Compound  Symmetry  Case  Functional  Calculated energy gap [eV]  expt.
tetragonal YNbO4  I41/a  (001) surface, 8.2 Å film  r2SCAN+D3(BJ)  4.2  bulk YNbO4 (monoclinic fergusonite, C2/c): band gap = 4.55 eV (powder, UV-vis diffuse reflectance)
orthorhombic GeNbNi(010) surface  Pnma, orthorhombic  film thickness 5.6 Å  DFT (PBEsol)  0.0  -